compound  symmetry  system  theory  remark  result  experimental value
Mg6CdZnS8  P4/mmm  -  TASK  -  calculated band gap 1.4 eV  -
AlZn2NaO4  I-42m  -  DFT (r2SCAN)  -  volume 12 Å³/atom  -
Hf3TiMo2Pt2  I4mm  -  MACE-MPA-0 (machine-learned potential)  -  shear modulus (Hill average) 56.24 GPa; Young's modulus (Hill average) 151.3 GPa; highest zone-centre vibration of the computed cell 190.9 cm⁻¹; energy of mixing from Hf2MoPt and Ti2MoPt in the P4/mmm structure 16.19 meV/atom; Poisson's ratio (Hill average) 0.345; longitudinal speed of sound in a polycrystal 4.165 km/s  -
RaHfO3  Pm-3m  -  DFT-PBEsol  doubtful: two programs disagree under PBEsol  static permittivity 38  -
hafnium(IV) nitride  Fd-3m  -  PBEsol+SOC  doubtful: it includes the strain energy of another functional's geometry  energy of formation -1.8 eV/atom  -
PdMn2Nb3  P4/mmm  -  HISS  -  density of states within about 0.4 eV of the Fermi level 0.416 states/eV per atom  -
SnCu3Sr2  R-3m  -  DFT (r2SCAN)  -  resistivity times mean free path, ρλ (along c) 11.26 10⁻¹⁶ Ω m²  -
BiCu2Hg  Pmmn  -  DFT (r2SCAN)  -  energy of formation 0.2 eV/atom  -
BaSnTe2  R-3m  -  DFT-PBEsol  -  bulk modulus 38 GPa  -
Zn3BeS2Se2  Cmm2  -  PET-OMat-S (machine-learned potential)  -  volume 20 Å³/atom  -
Sn3SeTe2  Immm  -  PET-OMAD-S (machine-learned potential)  -  energy of formation -0.3 eV/atom  -
La2ZnAgGe2  P-6m2  -  MACE-MPA-0 (machine-learned potential)  -  volume 24 Å³/atom  -
K5H4F  C2/m  -  DFT-PBEsol  -  lowest optical phonon at the zone centre (negative if imaginary) 76.84 cm⁻¹  -
chalcopyrite zinc tin phosphide  I-42d  -  PET-OMat-S (machine-learned potential)  -  mean lattice thermal conductivity at 300 K 33.04 W/(m K); lattice thermal conductivity across the c axis at 300 K 32.52 W/(m K); lattice thermal conductivity along the c axis at 300 K 34.07 W/(m K); mean lattice thermal conductivity at 300 K with a single isotope of each element 37.59 W/(m K)  thermal conductivity 4.2 W/(m K) (polycrystal, 300 K, flash thermal diffusivity)
Ta4ZnGeC2  P-6m2  -  TM  -  density of states within about 0.2 eV of the Fermi level 0.424 states/eV per atom  -
ScHfIr2  Cmmm  -  rev-vdW-DF2  -  energy of formation -1.0 eV/atom  -
Na3In3SeS5  P31m  at 1.5 GPa  hybrid DFT (HSE06)  -  lattice constant a 6.573 Å; lattice constant c 6.756 Å; density 4.288 g/cm³; mean distance to the nearest neighbour 2.679 Å; shortest distance from Na to its first shell of neighbours 2.838 Å; longest distance from Na to its first shell of neighbours 2.925 Å  -
SnCaF6  P312  -  PET-MAD-S 1.6 (machine-learned potential)  -  volume 15 Å³/atom  -
MgZr3O  Pm-3m  -  DFT (LDA)  -  energy of formation -1.2 eV/atom  -
Zn2PdRh  P4/mmm  -  WC  doubtful: it includes the strain energy of another functional's geometry  energy of formation -0.5 eV/atom  -
TaRh  P4/mmm  -  DFT-PBEsol  -  calculated band gap 0.0 eV  TaRh (phase not stated): band gap 0 eV (a metal, no gap)
AlInPSb  Pmm2  -1% biaxial strain in the (001) plane  DFT-PBEsol  -  volume 27 Å³/atom  -
double perovskite barium lutetium tantalate  -  -  hybrid DFT (HSE06)  doubtful: two programs disagree under PBEsol  lowest optical phonon at the zone centre (negative if imaginary) -46.11 cm⁻¹  -
Sn2Si3Ge3  Pm  +2% uniaxial strain along [001], other dimensions held  hybrid DFT (HSE06)  -  calculated smallest direct gap 0.405 eV  -